{"compound": "zinc selenide (ZnSe)", "system": "substitutional C impurity at the Se site (CSe), 1 in 16", "lab value": "undoped ZnSe (F-43m): band gap 2.58 eV (298 K, direct)", "method": "DFT-HSE06", "computed largest eigenvalue gap in the neighborhood of the Fermi level [eV]": 2.214, "computed ε(lowest unoccupied) − ε(highest occupied) [eV]": 0.000}
{"compound": "ScPt2Zn2Ga2", "space_group": "R-3m", "system": "(0001) surface, 13.8 Å film", "method": "DFT (LDA)", "average DOS within approximately ±0.2 eV of the Fermi level [states/eV per atom]": 0.484}
{"compound": "chromium diarsenide (CrAs2)", "space_group": "Pnn2", "system": "neutral vacancy on the As sublattice (VAs), 36-atom cell", "method": "DFT-PBEsol", "remark": "doubtful: the moment doesn't fit the electron count, so bands are partly filled on this k-mesh", "M_tot per cell [μB]": 0.852, "maximum local spin moment [μB]": 2.331}
{"compound": "PtIn2", "system": "(101) film, about 11 Å thick", "method": "DFT-PBEsol", "cell length a [Å]": 6.607, "unit-cell edge length b [Å]": 8.606, "average nearest-neighbor distance [Å]": 2.746, "thickness excluding van der Waals radii [Å]": 9.267}
{"compound": "AuAsTe", "space_group": "Pnma", "system": "neutral As self-interstitial (As_i), 24-atom cell", "method": "AM05", "average DOS within approximately ±0.4 eV of the Fermi level [states/eV per atom]": 0.325}
{"compound": "ZnTi2Ge3", "system": "(110)-cut slab, about 8 Å thick (on the ordered crystal's own axes)", "method": "HISS", "work function φ [eV]": 4.3}
{"compound": "Cd2HgO3", "space_group": "Cm", "system": "neutral Hg vacancy, 30-atom cell", "method": "DFT-HSE06", "computed ε(lowest unoccupied) − ε(highest occupied) [eV]": 0.193, "M_tot per cell [μB]": 2, "maximum local spin moment [μB]": 0.708}
{"compound": "SnCd2SiO6", "space_group": "R3", "system": "substitutional Al impurity at the Sn site (AlSn), 1 in 4", "method": "DD-RSH-CAM", "remark": "doubtful: the k-mesh, or the interpolation on it, may be too coarse", "computed largest eigenvalue gap in the neighborhood of the Fermi level [eV]": 3.370, "computed ε(lowest unoccupied) − ε(highest occupied) [eV]": 0.827}
{"compound": "Hf2Sn2S7Se", "space_group": "Pm", "system": "neutral Se-on-Sn antisite (next to 6 S), 24-atom cell, from the pure elements", "method": "HSE06+D3(BJ)", "remark": "doubtful: it includes the strain energy of another functional's geometry", "E_form [eV]": 2.6}
{"compound": "Ga2PAs", "space_group": "Pca21", "system": "(100) surface, 10.2 Å film", "method": "DFT-r2SCAN", "ionization energy [eV]": 5.2}
{"compound": "PtSnHfS6", "space_group": "P3m1", "system": "substitutional Ti impurity at the Sn site (TiSn), 1 in 4", "method": "r²SCANh", "computed largest eigenvalue gap in the neighborhood of the Fermi level [eV]": 0.948, "computed ε(lowest unoccupied) − ε(highest occupied) [eV]": 0.948}
{"compound": "silver aluminum selenide (AgAlSe2)", "space_group": "P3m1", "lab value": "AgAlSe2 (I-42d): band gap 2.55 eV", "method": "DFT-PBEsol", "computed largest eigenvalue gap in the neighborhood of the Fermi level [eV]": 0.887, "computed ε(lowest unoccupied) − ε(highest occupied) [eV]": 0.887}
{"compound": "InAlPAs", "space_group": "I212121", "system": "neutral Al vacancy, 32-atom cell", "method": "DFT-HSE06", "computed largest eigenvalue gap in the neighborhood of the Fermi level [eV]": 1.480, "computed ε(lowest unoccupied) − ε(highest occupied) [eV]": 0.000}
{"compound": "Rb2LiCrI6", "space_group": "P-3m1", "system": "(10-10) surface, 20.5 Å film", "method": "DFT (LDA)", "computed electronic band gap [eV]": 1.1}
{"compound": "AuCa2Sr", "space_group": "P4mm", "method": "DFT-PBEsol", "computed electronic band gap [eV]": 0.0}
{"compound": "Cu4BaAs2", "space_group": "R-3m", "system": "neutral vacancy on the As sublattice (VAs), 28-atom cell, from the pure elements", "method": "DFT-PBEsol", "E_form [eV]": 1.9}
{"compound": "Ir2Si", "space_group": "Fm-3m", "system": "(110) face, 11.9 Å film", "method": "DFT-HSE06", "work function φ [eV]": 5.1}
{"compound": "AlLu2YN", "space_group": "P4/mmm", "method": "MGGAC", "computed electronic band gap [eV]": 0.0}
{"compound": "TiScSi", "space_group": "P4/nmm", "system": "(001) face, 7.2 Å film", "method": "PET-OMat-S (machine-learned potential)", "surface energy per unit area [J/m^2]": 0.8}
{"compound": "Sc6As5Se", "space_group": "C2/m", "method": "DFT-r2SCAN", "average DOS within approximately ±0.4 eV of the Fermi level [states/eV per atom]": 0.199, "Hill-averaged shear modulus GH [GPa]": 63.32, "Hill Young's modulus EH [GPa]": 154.3, "ν_VRH": 0.219, "polycrystalline longitudinal sound velocity [km/s]": 5.999, "aggregate shear-wave velocity VS [km/s]": 3.600}
{"compound": "Bi2GaHf6", "space_group": "P-62m", "system": "(10-10) face, 6.6 Å film", "method": "DFT (LDA)", "remark": "doubtful: it includes the strain energy of another functional's geometry", "surface energy per unit area [J/m^2]": 1.5}
{"compound": "Ru2B3", "space_group": "P63/mmc", "system": "substitutional Pd impurity at the Ru site (PdRu), 1 in 16", "method": "DFT-HSE06", "remark": "doubtful: the cell isn't fully relaxed", "average DOS within approximately ±0.4 eV of the Fermi level [states/eV per atom]": 0.147}
{"compound": "TiZr2Pb3O9", "space_group": "Cm", "system": "substitutional Ag impurity at the Pb site (AgPb) (7-fold site), 1 in 9", "method": "DFT-r2SCAN", "cell length a [Å]": 5.808, "unit-cell edge length b [Å]": 17.20, "unit-cell edge length c [Å]": 4.193, "average bond length at the dopant site (7 nearest neighbors) [Å]": 2.579, "change in cell volume per atom [%]": -0.525}
{"compound": "InPt2Ca2", "space_group": "C2/c", "system": "(010) face, 5.6 Å film", "method": "DFT-PBEsol", "surface energy per unit area [J/m^2]": 1.0}
{"compound": "kagome-staircase nickel orthovanadate", "system": "substitutional Bi impurity at the Ni site (Bi_Ni) (site 1 of 2), 1 in 6", "method": "PBEsol+DMFT", "largest persistent d-electron local moment in the paramagnet [μB]": 1.862, "maximum equal-time d-shell moment [μB]": 1.904}
{"compound": "ordered Zr0.5Ti0.5Mn2", "space_group": "P-3m1", "system": "(10-10) face, 8.3 Å film", "method": "DFT-HSE06", "work function φ [eV]": 3.5}
{"compound": "calcium peroxide (CaO2)", "space_group": "C2/c", "system": "(010) face, 8.9 Å film", "method": "DFT (LDA)", "remark": "doubtful: it includes the strain energy of another functional's geometry", "surface energy per unit area [J/m^2]": 1.5}
{"compound": "Li9Si2Ge", "space_group": "Immm", "method": "optPBE-vdW", "average DOS within approximately ±0.4 eV of the Fermi level [states/eV per atom]": 0.345, "ΔH_mix relative to Li3Ge (Fm-3m) and Li3Si (Fm-3m) [meV atom⁻¹]": 0.086}
{"compound": "rhombohedral aluminum carbide", "system": "substitutional F impurity at the C site (FC) (6-fold site), 1 in 21", "lab value": "undoped Al4C3 (R-3m): band gap 2.0 eV (approximate value)", "method": "DFT-r2SCAN", "computed largest eigenvalue gap in the neighborhood of the Fermi level [eV]": 1.610, "computed ε(lowest unoccupied) − ε(highest occupied) [eV]": 0.000}
{"compound": "MnFe3Co", "space_group": "Cm", "system": "(010) surface, 7.9 Å film", "method": "DFT-HSE06", "remark": "doubtful: it includes the strain energy of another functional's geometry", "surface energy per unit area [J/m^2]": 2.1}
{"compound": "Ti2ZrCaO7", "space_group": "C2", "system": "neutral O self-interstitial (O_i), 33-atom cell", "method": "DFT-HSE06", "largest displacement of a host atom [Å]": 0.890}
{"compound": "lead(II) oxide (PbO)", "space_group": "P63mc", "system": "2D sheet, 1 layer", "method": "DFT (LDA)", "remark": "doubtful: it includes the strain energy of another functional's geometry", "formation energy per atom [eV per atom]": -1.2}